Relaxed structures from a DFT study of Na on Mo's site in MoS2 (P63/mmc)

They can include metastable forms and reference structures, such as a clean host or a free molecule. Learned potentials proposed many of the starting structures, and made any amorphous part.

A periodic cell (Mo37NaS76, atomic moments summing to 0.9 μB), relaxed in r2SCAN+rVV10:
114
Lattice="-11.1062 -8.2442 0 1.5866 -13.7404 0 -3.1732 -5.4962 12.4361" pbc="T T T"
S -9.521 -18.133 1.507
S -4.796 -15.614 1.542
S -1.655 -15.63 1.548
S -7.935 -15.506 1.547
S -3.231 -12.862 1.549
S -0.162 -12.934 1.509
S -9.54 -12.792 1.543
S -6.347 -12.836 1.543
S -7.871 -10.13 1.547
S -4.723 -10.098 1.542
S -9.32 -7.452 1.497
S -6.268 -7.369 1.546
S -3.148 -7.34 1.547
S -0.016 -7.268 1.55
S -4.792 -4.606 1.549
S -1.598 -4.558 1.545
S -6.405 -18.369 1.578
S -1.561 -10.098 1.565
S -11.106 -10.026 1.573
Na -9.505 -20.169 3.095
Mo -6.269 -20.247 3.107
Mo -4.798 -17.436 3.108
Mo -7.991 -17.315 3.107
Mo -6.343 -14.651 3.107
Mo -3.226 -14.7 3.107
Mo -0.11 -14.674 3.105
Mo -9.53 -14.606 3.107
Mo -1.648 -11.963 3.106
Mo -11.122 -11.879 3.107
Mo -7.925 -11.933 3.107
Mo -4.777 -11.922 3.107
Mo -9.42 -9.2 3.105
Mo -6.293 -9.197 3.107
Mo -3.149 -9.176 3.107
Mo -0.002 -9.088 3.105
Mo -4.727 -6.434 3.108
Mo -1.594 -6.38 3.108
Mo -3.206 -3.698 3.107
S -6.405 -18.37 4.636
S -1.56 -10.099 4.648
S -11.106 -10.025 4.638
S -7.74 -21.19 4.711
S -3.205 -18.346 4.666
S -9.52 -18.14 4.701
S -4.795 -15.613 4.672
S -1.653 -15.628 4.665
S -11.122 -15.514 4.665
S -7.936 -15.507 4.667
S -3.23 -12.862 4.664
S -0.157 -12.929 4.697
S -9.54 -12.791 4.67
S -6.348 -12.835 4.671
S -7.873 -10.129 4.666
S -4.723 -10.098 4.672
S -6.27 -7.369 4.668
S -3.148 -7.34 4.668
S -1.598 -4.557 4.669
S -11.108 -22.903 7.77
S -9.518 -20.152 7.763
S -6.343 -20.152 7.769
S -11.108 -17.402 7.768
S -7.931 -17.402 7.767
S -4.758 -17.406 7.771
S -1.586 -17.404 7.776
S -12.693 -14.653 7.771
S -9.519 -14.656 7.769
S -6.345 -14.656 7.77
S -3.17 -14.657 7.772
S -11.108 -11.906 7.771
S -7.932 -11.907 7.771
S -4.759 -11.907 7.771
S -1.587 -11.907 7.769
S -9.519 -9.162 7.769
S -6.346 -9.159 7.771
S -3.172 -9.159 7.771
S -4.759 -6.41 7.772
Mo -9.519 -23.815 9.326
Mo -11.106 -21.068 9.321
Mo -7.932 -21.068 9.322
Mo -12.692 -18.319 9.326
Mo -9.519 -18.319 9.32
Mo -6.346 -18.32 9.325
Mo -3.173 -18.32 9.33
Mo -11.106 -15.572 9.324
Mo -7.932 -15.572 9.325
Mo -4.759 -15.572 9.325
Mo -1.586 -15.571 9.331
Mo -12.691 -12.824 9.33
Mo -9.519 -12.823 9.325
Mo -6.345 -12.823 9.325
Mo -3.172 -12.824 9.326
Mo -7.933 -10.076 9.326
Mo -4.758 -10.075 9.326
Mo -6.345 -7.327 9.326
Mo -3.172 -7.327 9.326
S -11.104 -22.897 10.882
S -7.934 -22.899 10.88
S -12.691 -20.153 10.88
S -9.518 -20.151 10.875
S -6.347 -20.152 10.88
S -11.104 -17.404 10.878
S -7.934 -17.404 10.878
S -4.761 -17.403 10.883
S -1.585 -17.404 10.888
S -12.691 -14.658 10.882
S -9.519 -14.656 10.879
S -6.345 -14.656 10.88
S -3.174 -14.655 10.883
S -11.103 -11.907 10.882
S -7.932 -11.908 10.881
S -4.759 -11.908 10.881
S -6.346 -9.16 10.881
S -3.172 -9.158 10.881
S -4.76 -6.414 10.883

A periodic cell (Mo17NaS36, charge +1), relaxed in HSE06:
54
Lattice="9.5196 0 0 4.7598 8.2442 0 0 0 12.4361" pbc="T T T"
S 1.75 0.807 1.515
S 7.811 0.829 1.52
S 9.496 3.865 1.521
S 7.949 6.425 1.538
S 4.781 0.904 1.576
S 3.137 3.641 1.593
S 6.361 3.65 1.6
S 4.766 6.417 1.582
S 11.088 6.417 1.563
Mo 3.196 1.76 3.104
Mo 6.319 1.781 3.138
Na 9.533 1.844 3.106
Mo 4.747 4.568 3.11
Mo 11.059 4.638 3.115
Mo 7.934 4.662 3.112
Mo 6.415 7.287 3.108
Mo 9.517 7.327 3.11
Mo 12.636 7.323 3.083
S 3.134 3.644 4.625
S 6.359 3.665 4.638
S 4.755 6.425 4.62
S 11.107 6.438 4.648
S 1.737 0.799 4.697
S 7.803 0.849 4.698
S 4.752 0.899 4.654
S 9.51 3.869 4.704
S 7.949 6.424 4.682
S 3.177 1.831 7.797
S 6.347 1.829 7.795
S 9.522 1.832 7.795
S 4.76 4.58 7.796
S 7.935 4.581 7.795
S 11.106 4.58 7.794
S 6.347 7.327 7.796
S 9.519 7.329 7.797
S 12.695 7.33 7.795
Mo 1.592 0.92 9.328
Mo 4.766 0.921 9.33
Mo 7.939 0.921 9.327
Mo 3.178 3.668 9.327
Mo 6.352 3.668 9.325
Mo 9.524 3.67 9.327
Mo 4.764 6.418 9.329
Mo 7.936 6.416 9.327
Mo 11.112 6.417 9.326
S 3.172 1.832 10.861
S 6.349 1.834 10.86
S 9.52 1.834 10.86
S 4.76 4.581 10.858
S 7.931 4.582 10.858
S 11.107 4.584 10.858
S 6.348 7.33 10.86
S 9.52 7.327 10.858
S 12.691 7.331 10.86

A periodic cell (Mo17NaS36, net moment 1 μB), relaxed in HSE06:
54
Lattice="9.5196 0 0 4.7598 8.2442 0 0 0 12.4361" pbc="T T T"
S 1.764 0.786 1.506
S 7.801 0.84 1.513
S 9.5 3.85 1.514
S 7.953 6.405 1.531
S 4.771 0.9 1.568
S 3.121 3.637 1.588
S 6.324 3.666 1.578
S 4.757 6.442 1.587
S 11.088 6.422 1.56
Mo 3.201 1.762 3.102
Mo 6.308 1.811 3.104
Na 9.538 1.829 3.083
Mo 4.722 4.584 3.101
Mo 7.904 4.635 3.101
Mo 11.034 4.636 3.104
Mo 6.436 7.284 3.099
Mo 9.515 7.318 3.103
Mo 12.618 7.339 3.096
S 4.77 0.899 4.638
S 3.122 3.637 4.617
S 6.325 3.667 4.627
S 4.756 6.444 4.612
S 11.094 6.427 4.643
S 1.753 0.788 4.688
S 7.81 0.849 4.679
S 9.504 3.841 4.684
S 7.952 6.403 4.672
S 3.176 1.832 7.789
S 6.347 1.833 7.788
S 9.522 1.833 7.788
S 4.759 4.582 7.788
S 7.933 4.581 7.788
S 11.107 4.582 7.787
S 6.347 7.329 7.79
S 9.521 7.33 7.789
S 12.694 7.331 7.787
Mo 1.592 0.92 9.323
Mo 4.765 0.922 9.323
Mo 7.938 0.922 9.322
Mo 3.178 3.669 9.321
Mo 6.351 3.669 9.321
Mo 9.525 3.67 9.321
Mo 4.764 6.418 9.322
Mo 7.937 6.416 9.322
Mo 11.112 6.417 9.321
S 3.175 1.833 10.857
S 6.348 1.834 10.856
S 9.521 1.834 10.857
S 4.759 4.582 10.855
S 7.933 4.581 10.854
S 11.108 4.583 10.855
S 6.347 7.328 10.856
S 9.521 7.329 10.855
S 12.692 7.33 10.856

A periodic cell (Mo17NaS36, charge -1, net moment 2 μB), relaxed in HSE06:
54
Lattice="9.5196 0 0 4.7598 8.2442 0 0 0 12.4361" pbc="T T T"
S 1.738 0.819 1.522
S 7.799 0.836 1.515
S 9.512 3.853 1.528
S 7.95 6.426 1.548
S 4.766 0.907 1.567
S 3.149 3.652 1.592
S 6.365 3.652 1.591
S 4.757 6.434 1.59
S 11.097 6.427 1.561
Mo 3.203 1.772 3.104
Mo 6.313 1.786 3.106
Na 9.523 1.835 3.107
Mo 4.756 4.577 3.105
Mo 11.069 4.644 3.105
Mo 7.952 4.654 3.105
Mo 6.415 7.306 3.104
Mo 9.521 7.329 3.104
Mo 12.634 7.316 3.103
S 4.765 0.906 4.642
S 3.15 3.651 4.617
S 6.364 3.652 4.619
S 4.757 6.434 4.618
S 11.098 6.428 4.648
S 1.74 0.817 4.687
S 7.797 0.836 4.695
S 9.513 3.854 4.684
S 7.951 6.426 4.661
S 3.175 1.833 7.79
S 6.347 1.832 7.789
S 9.521 1.833 7.788
S 4.76 4.581 7.789
S 7.933 4.581 7.789
S 11.107 4.581 7.788
S 6.347 7.329 7.79
S 9.52 7.33 7.79
S 12.694 7.33 7.789
Mo 1.591 0.92 9.325
Mo 4.764 0.921 9.325
Mo 7.937 0.92 9.324
Mo 3.177 3.668 9.324
Mo 6.351 3.667 9.324
Mo 9.524 3.669 9.323
Mo 4.763 6.416 9.325
Mo 7.936 6.415 9.324
Mo 11.111 6.416 9.324
S 3.174 1.833 10.86
S 6.348 1.832 10.86
S 9.52 1.833 10.86
S 4.761 4.58 10.86
S 7.934 4.581 10.858
S 11.107 4.581 10.859
S 6.347 7.329 10.86
S 9.521 7.329 10.858
S 12.693 7.329 10.86

A periodic cell (Mo17NaS36, charge -2, net moment 1 μB), relaxed in HSE06:
54
Lattice="9.5196 0 0 4.7598 8.2442 0 0 0 12.4361" pbc="T T T"
S 1.753 0.81 1.513
S 7.821 0.846 1.53
S 9.507 3.854 1.526
S 7.953 6.42 1.546
S 4.774 0.905 1.563
S 3.133 3.642 1.596
S 6.352 3.662 1.589
S 4.754 6.436 1.596
S 11.096 6.432 1.553
Mo 3.213 1.766 3.104
Mo 6.311 1.804 3.104
Na 9.547 1.839 3.106
Mo 4.744 4.579 3.104
Mo 7.929 4.65 3.106
Mo 11.06 4.656 3.104
Mo 6.424 7.286 3.104
Mo 9.521 7.327 3.104
Mo 12.627 7.318 3.105
S 4.776 0.904 4.646
S 3.133 3.642 4.613
S 6.351 3.661 4.621
S 4.755 6.436 4.614
S 1.755 0.809 4.695
S 7.821 0.843 4.68
S 9.507 3.854 4.685
S 7.953 6.421 4.663
S 11.096 6.43 4.656
S 3.174 1.833 7.788
S 6.348 1.832 7.788
S 9.521 1.833 7.787
S 4.759 4.581 7.788
S 7.933 4.581 7.788
S 11.106 4.581 7.787
S 6.346 7.329 7.789
S 9.52 7.33 7.789
S 12.693 7.331 7.787
Mo 1.591 0.919 9.325
Mo 4.764 0.921 9.325
Mo 7.937 0.92 9.324
Mo 3.176 3.667 9.324
Mo 6.35 3.667 9.325
Mo 9.523 3.669 9.324
Mo 4.762 6.416 9.324
Mo 7.935 6.415 9.325
Mo 11.111 6.415 9.324
S 3.174 1.832 10.862
S 6.348 1.832 10.862
S 9.521 1.833 10.862
S 4.76 4.58 10.861
S 7.933 4.58 10.86
S 11.107 4.581 10.861
S 6.346 7.329 10.861
S 9.521 7.328 10.86
S 12.693 7.33 10.861

A periodic cell (Mo17NaS36, charge -3), relaxed in HSE06:
54
Lattice="9.5196 0 0 4.7598 8.2442 0 0 0 12.4361" pbc="T T T"
S 1.722 0.823 1.527
S 7.797 0.838 1.528
S 9.51 3.837 1.531
S 4.753 0.913 1.561
S 3.161 3.659 1.588
S 6.369 3.656 1.589
S 4.761 6.44 1.593
S 7.957 6.426 1.551
S 11.095 6.415 1.556
Mo 3.202 1.798 3.103
Mo 6.3 1.798 3.103
Na 9.519 1.836 3.108
Mo 4.763 4.584 3.104
Mo 11.089 4.63 3.104
Mo 7.951 4.658 3.104
Mo 6.423 7.302 3.102
Mo 9.518 7.325 3.103
Mo 12.633 7.301 3.104
S 4.755 0.911 4.646
S 3.16 3.659 4.62
S 6.369 3.654 4.616
S 4.763 6.439 4.616
S 1.726 0.821 4.678
S 7.797 0.832 4.681
S 9.509 3.834 4.678
S 7.956 6.427 4.655
S 11.095 6.413 4.651
S 3.173 1.833 7.783
S 6.349 1.83 7.783
S 9.521 1.833 7.787
S 4.761 4.583 7.786
S 7.936 4.582 7.783
S 11.105 4.581 7.782
S 6.348 7.33 7.785
S 9.521 7.331 7.785
S 12.691 7.331 7.782
Mo 1.593 0.918 9.325
Mo 4.762 0.924 9.325
Mo 7.935 0.918 9.325
Mo 3.174 3.666 9.325
Mo 6.352 3.666 9.325
Mo 9.523 3.671 9.326
Mo 4.763 6.418 9.326
Mo 7.934 6.414 9.325
Mo 11.113 6.412 9.326
S 3.173 1.83 10.869
S 6.348 1.829 10.868
S 9.521 1.833 10.864
S 4.762 4.58 10.864
S 7.934 4.581 10.866
S 11.108 4.58 10.868
S 6.349 7.332 10.868
S 9.522 7.329 10.866
S 12.692 7.332 10.868

A periodic cell (Mo17NaS36, charge -1), relaxed in HSE06:
54
Lattice="9.5196 0 0 4.7598 8.2442 0 0 0 12.4361" pbc="T T T"
S 1.773 0.788 1.518
S 9.505 3.9 1.517
S 7.948 6.424 1.532
S 4.787 0.9 1.562
S 7.845 0.866 1.551
S 3.091 3.616 1.607
S 6.341 3.658 1.593
S 4.753 6.402 1.591
S 11.106 6.449 1.561
Mo 3.213 1.716 3.11
Mo 6.321 1.794 3.11
Na 9.571 1.866 3.112
Mo 4.72 4.552 3.109
Mo 7.889 4.676 3.11
Mo 11.027 4.675 3.107
Mo 6.402 7.239 3.108
Mo 9.523 7.332 3.109
Mo 12.655 7.319 3.109
S 3.09 3.617 4.61
S 6.341 3.659 4.625
S 4.752 6.402 4.626
S 1.774 0.787 4.701
S 4.788 0.898 4.658
S 7.845 0.859 4.671
S 9.505 3.899 4.7
S 7.948 6.423 4.685
S 11.107 6.447 4.655
S 3.175 1.832 7.793
S 6.347 1.832 7.792
S 9.521 1.833 7.791
S 4.758 4.58 7.793
S 7.931 4.58 7.793
S 11.107 4.582 7.792
S 6.346 7.328 7.795
S 9.521 7.33 7.793
S 12.693 7.331 7.792
Mo 1.591 0.919 9.328
Mo 4.764 0.921 9.328
Mo 7.938 0.92 9.328
Mo 3.175 3.667 9.328
Mo 6.349 3.667 9.328
Mo 9.523 3.669 9.327
Mo 4.762 6.415 9.328
Mo 7.936 6.415 9.328
Mo 11.111 6.416 9.327
S 3.174 1.831 10.864
S 6.348 1.831 10.864
S 9.521 1.834 10.864
S 4.758 4.579 10.863
S 7.932 4.58 10.861
S 11.107 4.582 10.863
S 6.346 7.327 10.862
S 9.522 7.329 10.862
S 12.693 7.33 10.863

A periodic cell (Mo17NaS36, charge -2, net moment 3 μB), relaxed in HSE06:
54
Lattice="9.5196 0 0 4.7598 8.2442 0 0 0 12.4361" pbc="T T T"
S 1.722 0.832 1.51
S 7.814 0.847 1.512
S 9.514 3.833 1.509
S 4.766 0.902 1.557
S 3.148 3.651 1.594
S 6.365 3.655 1.594
S 4.76 6.434 1.596
S 7.949 6.425 1.556
S 11.095 6.429 1.557
Mo 3.214 1.778 3.105
Mo 6.302 1.786 3.104
Na 9.528 1.84 3.106
Mo 4.753 4.576 3.105
Mo 7.951 4.643 3.104
Mo 11.079 4.644 3.104
Mo 6.409 7.312 3.105
Mo 9.521 7.331 3.105
Mo 12.631 7.313 3.105
S 3.148 3.651 4.615
S 6.365 3.655 4.614
S 4.76 6.433 4.615
S 1.724 0.83 4.701
S 7.813 0.846 4.698
S 4.767 0.901 4.652
S 9.514 3.832 4.7
S 7.95 6.423 4.653
S 11.095 6.428 4.652
S 3.174 1.833 7.788
S 6.348 1.832 7.788
S 9.521 1.833 7.787
S 4.76 4.582 7.788
S 7.933 4.58 7.788
S 11.107 4.581 7.787
S 6.346 7.33 7.788
S 9.519 7.33 7.79
S 12.694 7.331 7.787
Mo 1.591 0.92 9.325
Mo 4.764 0.921 9.325
Mo 7.937 0.92 9.324
Mo 3.177 3.667 9.324
Mo 6.35 3.667 9.324
Mo 9.524 3.669 9.324
Mo 4.763 6.416 9.325
Mo 7.935 6.415 9.324
Mo 11.111 6.416 9.323
S 3.174 1.832 10.862
S 6.349 1.832 10.862
S 9.521 1.833 10.862
S 4.761 4.58 10.861
S 7.933 4.58 10.86
S 11.107 4.581 10.86
S 6.347 7.329 10.861
S 9.521 7.328 10.859
S 12.693 7.33 10.861

A periodic cell (Mo17NaS36, charge +1), relaxed in DD-RSH-CAM:
54
Lattice="9.5196 0 0 4.7598 8.2442 0 0 0 12.4361" pbc="T T T"
S 1.75 0.806 1.513
S 7.813 0.831 1.518
S 9.496 3.865 1.52
S 7.948 6.424 1.539
S 4.782 0.906 1.579
S 3.138 3.641 1.592
S 6.359 3.651 1.597
S 4.767 6.414 1.58
S 11.09 6.417 1.566
Mo 3.193 1.762 3.104
Mo 6.322 1.785 3.138
Na 9.534 1.845 3.106
Mo 4.747 4.567 3.11
Mo 11.059 4.634 3.115
Mo 7.931 4.659 3.113
Mo 6.41 7.285 3.108
Mo 9.517 7.327 3.11
Mo 12.642 7.324 3.083
S 3.135 3.645 4.626
S 6.357 3.666 4.64
S 4.755 6.423 4.623
S 11.109 6.437 4.645
S 1.737 0.798 4.699
S 4.753 0.902 4.651
S 7.806 0.85 4.699
S 9.509 3.869 4.705
S 7.948 6.424 4.681
S 3.176 1.831 7.798
S 6.347 1.828 7.796
S 9.521 1.832 7.795
S 4.76 4.58 7.797
S 7.935 4.58 7.795
S 11.105 4.58 7.795
S 6.346 7.326 7.797
S 9.519 7.329 7.798
S 12.695 7.33 7.796
Mo 1.592 0.92 9.328
Mo 4.766 0.921 9.33
Mo 7.939 0.921 9.327
Mo 3.178 3.669 9.327
Mo 6.353 3.668 9.325
Mo 9.525 3.67 9.327
Mo 4.764 6.418 9.33
Mo 7.936 6.416 9.327
Mo 11.112 6.418 9.326
S 3.172 1.832 10.86
S 6.349 1.833 10.859
S 9.52 1.834 10.86
S 4.76 4.581 10.857
S 7.931 4.582 10.857
S 11.107 4.584 10.857
S 6.347 7.33 10.859
S 9.52 7.327 10.857
S 12.69 7.331 10.859

A periodic cell (Mo17NaS36, net moment 1 μB), relaxed in DD-RSH-CAM with forces of up to 0.10 eV/Å left:
54
Lattice="9.5196 0 0 4.7598 8.2442 0 0 0 12.4361" pbc="T T T"
S 1.762 0.786 1.504
S 7.802 0.841 1.511
S 9.5 3.849 1.512
S 7.951 6.405 1.532
S 4.771 0.902 1.571
S 3.123 3.638 1.587
S 6.324 3.666 1.577
S 4.757 6.441 1.585
S 11.09 6.421 1.563
Mo 3.196 1.766 3.102
Mo 6.31 1.813 3.104
Na 9.537 1.829 3.083
Mo 4.723 4.585 3.101
Mo 7.905 4.633 3.101
Mo 11.036 4.631 3.104
Mo 6.432 7.285 3.099
Mo 9.514 7.318 3.103
Mo 12.623 7.34 3.096
S 4.769 0.901 4.635
S 3.125 3.639 4.618
S 6.324 3.668 4.628
S 4.756 6.443 4.614
S 11.096 6.427 4.64
S 1.751 0.788 4.689
S 7.811 0.85 4.682
S 9.504 3.839 4.685
S 7.95 6.403 4.671
S 3.175 1.832 7.789
S 6.347 1.833 7.789
S 9.522 1.833 7.788
S 4.759 4.582 7.788
S 7.934 4.581 7.788
S 11.107 4.582 7.787
S 6.347 7.329 7.79
S 9.521 7.33 7.79
S 12.694 7.331 7.788
Mo 1.592 0.92 9.323
Mo 4.765 0.922 9.323
Mo 7.938 0.922 9.322
Mo 3.178 3.669 9.321
Mo 6.351 3.669 9.321
Mo 9.525 3.67 9.321
Mo 4.764 6.418 9.322
Mo 7.937 6.417 9.322
Mo 11.112 6.417 9.321
S 3.174 1.833 10.857
S 6.348 1.834 10.856
S 9.521 1.834 10.856
S 4.759 4.582 10.855
S 7.933 4.581 10.854
S 11.107 4.583 10.854
S 6.347 7.328 10.855
S 9.521 7.328 10.854
S 12.692 7.33 10.855

A periodic cell (Mo17NaS36, charge -1, net moment 2 μB), relaxed in DD-RSH-CAM:
54
Lattice="9.5196 0 0 4.7598 8.2442 0 0 0 12.4361" pbc="T T T"
S 1.737 0.819 1.521
S 7.8 0.837 1.514
S 9.512 3.852 1.526
S 7.949 6.426 1.549
S 4.766 0.909 1.57
S 3.15 3.653 1.592
S 6.364 3.653 1.591
S 4.757 6.433 1.589
S 11.098 6.427 1.563
Mo 3.2 1.774 3.104
Mo 6.316 1.789 3.106
Na 9.523 1.835 3.107
Mo 4.756 4.577 3.105
Mo 11.069 4.64 3.105
Mo 7.951 4.652 3.105
Mo 6.413 7.306 3.104
Mo 9.521 7.329 3.104
Mo 12.637 7.317 3.103
S 4.765 0.907 4.64
S 3.151 3.652 4.618
S 6.364 3.653 4.62
S 4.757 6.433 4.619
S 11.099 6.427 4.646
S 1.739 0.817 4.688
S 7.798 0.836 4.697
S 9.513 3.853 4.685
S 7.95 6.425 4.66
S 3.174 1.833 7.79
S 6.347 1.832 7.789
S 9.521 1.832 7.788
S 4.76 4.581 7.79
S 7.933 4.581 7.789
S 11.107 4.581 7.789
S 6.347 7.329 7.791
S 9.52 7.33 7.791
S 12.694 7.33 7.789
Mo 1.591 0.92 9.325
Mo 4.764 0.921 9.325
Mo 7.937 0.92 9.324
Mo 3.177 3.668 9.324
Mo 6.351 3.667 9.324
Mo 9.524 3.669 9.323
Mo 4.763 6.417 9.325
Mo 7.936 6.415 9.324
Mo 11.112 6.416 9.324
S 3.174 1.832 10.86
S 6.348 1.832 10.86
S 9.52 1.833 10.86
S 4.76 4.58 10.859
S 7.934 4.58 10.858
S 11.107 4.581 10.858
S 6.347 7.329 10.859
S 9.521 7.329 10.858
S 12.693 7.329 10.859

A periodic cell (Mo17NaS36, charge -2, net moment 1 μB), relaxed in DD-RSH-CAM:
54
Lattice="9.5196 0 0 4.7598 8.2442 0 0 0 12.4361" pbc="T T T"
S 1.752 0.81 1.512
S 7.822 0.847 1.529
S 9.506 3.854 1.525
S 7.953 6.42 1.547
S 4.775 0.906 1.565
S 3.133 3.642 1.596
S 6.352 3.663 1.588
S 4.754 6.435 1.595
S 11.097 6.432 1.555
Mo 3.211 1.766 3.104
Mo 6.313 1.805 3.104
Na 9.548 1.84 3.106
Mo 4.744 4.579 3.104
Mo 7.929 4.649 3.106
Mo 11.059 4.654 3.104
Mo 6.424 7.285 3.104
Mo 9.521 7.327 3.104
Mo 12.629 7.318 3.105
S 4.776 0.905 4.645
S 3.133 3.642 4.613
S 6.351 3.662 4.621
S 4.755 6.435 4.614
S 1.754 0.809 4.696
S 7.823 0.844 4.681
S 9.507 3.854 4.686
S 7.953 6.42 4.662
S 11.097 6.43 4.654
S 3.174 1.833 7.788
S 6.348 1.832 7.788
S 9.521 1.833 7.787
S 4.759 4.581 7.788
S 7.933 4.581 7.788
S 11.106 4.581 7.787
S 6.346 7.329 7.789
S 9.52 7.33 7.789
S 12.693 7.331 7.787
Mo 1.592 0.919 9.325
Mo 4.764 0.922 9.325
Mo 7.937 0.92 9.324
Mo 3.176 3.667 9.324
Mo 6.35 3.667 9.325
Mo 9.523 3.67 9.324
Mo 4.763 6.417 9.325
Mo 7.935 6.415 9.325
Mo 11.112 6.415 9.324
S 3.174 1.832 10.862
S 6.348 1.831 10.862
S 9.521 1.833 10.861
S 4.759 4.58 10.861
S 7.933 4.58 10.86
S 11.107 4.581 10.861
S 6.346 7.329 10.861
S 9.521 7.328 10.86
S 12.693 7.33 10.861

A periodic cell (Mo17NaS36, charge -3), relaxed in DD-RSH-CAM:
54
Lattice="9.5196 0 0 4.7598 8.2442 0 0 0 12.4361" pbc="T T T"
S 1.722 0.823 1.528
S 7.797 0.838 1.528
S 9.51 3.837 1.531
S 4.754 0.913 1.561
S 3.161 3.659 1.588
S 6.369 3.656 1.59
S 4.761 6.44 1.594
S 7.958 6.426 1.551
S 11.095 6.415 1.556
Mo 3.202 1.798 3.103
Mo 6.3 1.798 3.103
Na 9.519 1.835 3.108
Mo 4.763 4.583 3.104
Mo 11.089 4.63 3.104
Mo 7.95 4.658 3.104
Mo 6.422 7.302 3.102
Mo 9.517 7.325 3.103
Mo 12.633 7.301 3.104
S 4.755 0.911 4.646
S 3.16 3.659 4.619
S 6.369 3.654 4.616
S 4.763 6.44 4.616
S 1.726 0.821 4.677
S 7.797 0.832 4.681
S 9.51 3.834 4.678
S 7.957 6.427 4.655
S 11.096 6.413 4.651
S 3.173 1.833 7.783
S 6.349 1.83 7.784
S 9.521 1.833 7.787
S 4.761 4.583 7.787
S 7.936 4.581 7.784
S 11.105 4.581 7.783
S 6.348 7.329 7.785
S 9.521 7.331 7.786
S 12.691 7.331 7.783
Mo 1.593 0.918 9.325
Mo 4.762 0.924 9.325
Mo 7.935 0.918 9.325
Mo 3.175 3.666 9.325
Mo 6.352 3.666 9.325
Mo 9.523 3.672 9.326
Mo 4.763 6.419 9.326
Mo 7.934 6.414 9.325
Mo 11.113 6.412 9.326
S 3.173 1.83 10.868
S 6.348 1.829 10.868
S 9.521 1.833 10.863
S 4.762 4.58 10.864
S 7.934 4.581 10.865
S 11.108 4.58 10.867
S 6.349 7.332 10.867
S 9.522 7.329 10.866
S 12.692 7.332 10.868

A periodic cell (Mo17NaS36, charge -1), relaxed in DD-RSH-CAM:
54
Lattice="9.5196 0 0 4.7598 8.2442 0 0 0 12.4361" pbc="T T T"
S 1.772 0.788 1.517
S 7.846 0.867 1.549
S 9.504 3.9 1.515
S 7.947 6.423 1.533
S 4.787 0.902 1.565
S 3.092 3.617 1.606
S 6.34 3.659 1.592
S 4.753 6.402 1.59
S 11.107 6.449 1.563
Mo 3.21 1.72 3.11
Mo 6.322 1.796 3.11
Na 9.571 1.866 3.112
Mo 4.72 4.553 3.109
Mo 7.889 4.674 3.11
Mo 11.028 4.671 3.107
Mo 6.401 7.24 3.108
Mo 9.523 7.332 3.109
Mo 12.658 7.319 3.109
S 3.091 3.618 4.612
S 6.34 3.66 4.627
S 4.752 6.402 4.627
S 1.774 0.787 4.702
S 4.788 0.899 4.656
S 7.846 0.86 4.673
S 9.504 3.899 4.701
S 7.947 6.423 4.684
S 11.108 6.446 4.653
S 3.174 1.832 7.793
S 6.347 1.832 7.793
S 9.521 1.833 7.792
S 4.758 4.579 7.793
S 7.931 4.58 7.794
S 11.106 4.582 7.792
S 6.346 7.328 7.795
S 9.521 7.33 7.794
S 12.693 7.331 7.792
Mo 1.591 0.919 9.328
Mo 4.764 0.921 9.328
Mo 7.938 0.92 9.328
Mo 3.175 3.667 9.328
Mo 6.349 3.667 9.328
Mo 9.524 3.67 9.327
Mo 4.762 6.415 9.328
Mo 7.936 6.415 9.328
Mo 11.112 6.416 9.327
S 3.174 1.831 10.864
S 6.348 1.831 10.864
S 9.521 1.834 10.864
S 4.758 4.579 10.863
S 7.932 4.58 10.861
S 11.107 4.582 10.862
S 6.345 7.327 10.862
S 9.522 7.328 10.862
S 12.693 7.33 10.863

A periodic cell (Mo17NaS36, charge -2, net moment 3 μB), relaxed in DD-RSH-CAM:
54
Lattice="9.5196 0 0 4.7598 8.2442 0 0 0 12.4361" pbc="T T T"
S 1.721 0.832 1.51
S 7.815 0.848 1.511
S 9.514 3.832 1.508
S 4.766 0.903 1.558
S 3.148 3.651 1.594
S 6.365 3.655 1.594
S 4.76 6.434 1.596
S 7.948 6.425 1.557
S 11.096 6.429 1.558
Mo 3.212 1.778 3.105
Mo 6.304 1.786 3.104
Na 9.528 1.84 3.106
Mo 4.753 4.575 3.105
Mo 7.951 4.642 3.104
Mo 11.078 4.642 3.104
Mo 6.408 7.313 3.105
Mo 9.521 7.331 3.105
Mo 12.632 7.314 3.105
S 3.148 3.651 4.615
S 6.365 3.655 4.614
S 4.76 6.433 4.615
S 1.723 0.831 4.701
S 7.815 0.848 4.699
S 4.767 0.902 4.651
S 9.514 3.831 4.701
S 7.95 6.423 4.652
S 11.096 6.428 4.651
S 3.174 1.832 7.788
S 6.348 1.832 7.788
S 9.521 1.833 7.787
S 4.76 4.582 7.788
S 7.933 4.58 7.788
S 11.107 4.581 7.787
S 6.346 7.33 7.788
S 9.519 7.33 7.79
S 12.694 7.331 7.787
Mo 1.591 0.92 9.325
Mo 4.764 0.921 9.325
Mo 7.937 0.92 9.324
Mo 3.177 3.667 9.324
Mo 6.35 3.667 9.324
Mo 9.524 3.669 9.324
Mo 4.763 6.417 9.325
Mo 7.934 6.415 9.324
Mo 11.112 6.416 9.323
S 3.173 1.832 10.862
S 6.349 1.832 10.862
S 9.521 1.833 10.862
S 4.761 4.58 10.861
S 7.933 4.58 10.86
S 11.107 4.581 10.86
S 6.346 7.329 10.861
S 9.52 7.327 10.859
S 12.693 7.33 10.861
